Simulation summary

the RPA on formation and cohesion (on r2SCAN's orbitals) predicts that orthorhombic Fe3B (Pnma) has a cohesive energy E_coh from ACFDT-RPA of 4.76 eV atom⁻¹ and a formation energy in the random phase approximation of -0.195 eV atom⁻¹. the RPA on formation and cohesion (on r2SCAN's orbitals) predicts that SrSi2 (P4332) has a cohesive energy E_coh from ACFDT-RPA of 3.86 eV atom⁻¹ and a formation energy in the random phase approximation of -0.37 eV atom⁻¹. Experimentally, SrSi2 (I41/amd) has a formation enthalpy of -120.9 kJ/mol, or -0.4177 eV/atom (298 K, Knudsen effusion mass spectrometry and weight loss). the RPA on formation and cohesion (on r2SCAN's orbitals) predicts that orthorhombic HfAu₃ (Pmmn, No. 59) has a cohesive energy E_coh from ACFDT-RPA of 4.51 eV atom⁻¹ and a formation energy in the random phase approximation of -0.46 eV atom⁻¹. the RPA on formation and cohesion (on r2SCAN's orbitals) predicts that Mg3ZrCu8 (P3m1) has a cohesive energy E_coh from ACFDT-RPA of 3.15 eV atom⁻¹.